Calculated properties

With DFT-PBEsol, we obtain for a sheet of ordered FeS0.5Se0.5 (remark: doubtful) a unit cell dimension a of 3.597 Å, a ⟨d_NN⟩ of 2.182 Å, a distance between the outermost atomic planes of 2.589 Å and a mean nearest-neighbour (NN) distance of selenium for a coordination number of 4 of 2.291 Å.

With DFT-PBEsol, we obtain for Cr2TiS4 [C2/m] a unit cell dimension a of 12.56 Å, a length of lattice vector b of 3.374 Å, a c-axis lattice parameter of 5.982 Å, a density of 4.161 g cm⁻³, a ⟨d_NN⟩ of 2.358 Å and a conventional-cell β of 118.1 deg.

With DFT-PBE, we obtain for MgTaNbO6 [P42nm] a unit cell dimension a of 4.772 Å and a c-axis lattice parameter of 9.236 Å.

With PBE+D3(BJ), we obtain for Cl substituting for Se (next to 3 Pt) in SnPt2Se6 [C2/m] (1 in 18) a unit cell dimension a of 11.42 Å, a length of lattice vector b of 3.770 Å, a c-axis lattice parameter of 10.21 Å, a ⟨d⟩ from the doped site to its 3 NNs of 2.595 Å and a volume change per atom of -0.218 %.

With PBE+D3(BJ), we obtain for ordered Sb2Se1.5Te1.5 [Pm] a unit cell dimension a of 11.66 Å, a length of lattice vector b of 4.110 Å and a c-axis lattice parameter of 12.21 Å.

Calculations on InBSbAs [P3m1] with DFT-PBE yield a unit cell dimension a of 4.001 Å and a c-axis lattice parameter of 6.837 Å.

With PBE+D3(BJ), we obtain for Sb_Te in ordered SnSSe0.5Te0.5 [P3m1] (ε_biaxial = -2%, strain plane (0001) in the ordered-cell basis, doping level 1/4) a unit cell dimension a of 3.715 Å, a c-axis lattice parameter of 12.64 Å, a ⟨d⟩ from the doped site to its 3 NNs of 2.963 Å and a volume change per atom of 2.162 %.

Calculations on Ge5C3 [Pmm2] with DFT-PBEsol yield a unit cell dimension a of 3.343 Å, a length of lattice vector b of 6.987 Å and a c-axis lattice parameter of 4.855 Å.

Calculations on RhPt2 [P-3m1] (+1.5% biaxial strain in the (0001) plane ({111} of the parent cubic lattice)) with DFT-PBE yield a unit cell dimension a of 2.819 Å and a c-axis lattice parameter of 6.694 Å.

With DFT-r2SCAN, we obtain for CuPt-ordered Ga0.5Al0.5As [R3m] a unit cell dimension a of 4.012 Å, a c-axis lattice parameter of 19.65 Å, a density of 4.485 g cm⁻³, a ⟨d_NN⟩ of 2.455 Å and a shortest interatomic distance of 2.453 Å.

With DFT-r2SCAN, we obtain for CaZn2Sb2 [P-3m1] a unit cell dimension a of 4.441 Å and a c-axis lattice parameter of 7.461 Å. Experiment gives it a = 4.441, c = 7.464 Å (diffraction).

With DFT-PBEsol, we obtain for BaPbF6 [R-3m] (ε_biaxial = +1.6%, strain plane (0001)) a unit cell dimension a of 7.699 Å and a c-axis lattice parameter of 7.521 Å. When unstrained BaPbF6 (R-3m) is measured, a = 7.45, c = 7.53 Å (diffraction).

With DFT-PBE, we obtain for HfWO5 [Pm] a unit cell dimension a of 3.911 Å, a length of lattice vector b of 3.812 Å, a c-axis lattice parameter of 6.642 Å, a density of 7.513 g cm⁻³, a ⟨d_NN⟩ of 1.899 Å and a mean nearest-neighbour (NN) distance of hafnium for a coordination number of 5 of 2.060 Å.

With DFT-PBEsol, we obtain for Cr substituting for Mn in MnNi2Al [Fm-3m] (12.5% Cr) a unit cell dimension a of 5.713 Å, a ⟨d⟩ from the doped site to its 8 NNs of 2.482 Å and a volume change per atom of 0.075 %.

Calculations on Ga_Si (site 9 of 9) in ordered Ge0.25Si0.75 [P3m1] (11.1% Ga-doped) with DFT-PBEsol yield a unit cell dimension a of 3.864 Å and a c-axis lattice parameter of 19.52 Å.

Calculations on In6GaAs7 [P1] with DFT-PBEsol yield a unit cell dimension a of 4.262 Å, a length of lattice vector b of 7.378 Å and a c-axis lattice parameter of 12.79 Å.